DFT results

cubic Mg₃Y₂As₄ in P4̄3m, +1.5% biaxial strain parallel to (001) / HSE06@PBE / theoretical Eg: 1.95 eV
rhombohedral CdZnTe₂ in R3m, -2.4% biaxial strain parallel to (0001) / PBE / conduction-band effective mass: 0.06 m_0
Ru3Co in Pmm2 / revTPSS / density of states N(E) averaged over approximately EF ± 0.2 eV: 0.983 states/eV per atom / ⟨vF⟩: 3.969 10⁵ m/s / spin polarisation near the Fermi level: -2.25 % / maximum local spin moment: 0.731 μ_B
tetragonal Sr₂TiRuO₆ in P4/mmm / r2SCAN / density of states N(E) averaged over approximately EF ± 0.2 eV: 0.134 states/eV per atom / spin polarisation near the Fermi level: -87.44 % / maximum local spin moment: 1.425 μ_B
orthorhombic elemental tin in Imma, -1.5% biaxial strain parallel to (001) / PET-OMAD-S (machine-learned potential) (remark: doubtful) / mean atomic volume: 26.2 Å³ per atom [expt.: unstrained Sn (I41/amd): volume = 27.05 Å³/atom (diffraction)]
monoclinic Ti₂ZrNbSi₄ in Pm / r²SCAN+rVV10 / density of states N(E) averaged over approximately EF ± 0.2 eV: 0.437 states/eV per atom
CuMnO2 in P4/mmm, at 1.5 GPa / PBE / magnetic moment per atom: 0.00 μ_B/atom
tetragonal RuIn₃ in P4₂/mnm, uniaxial strain ∥ [110]: -3% / SevenNet-l3i5 (machine-learned potential) / mean atomic volume: 23.0 Å³ per atom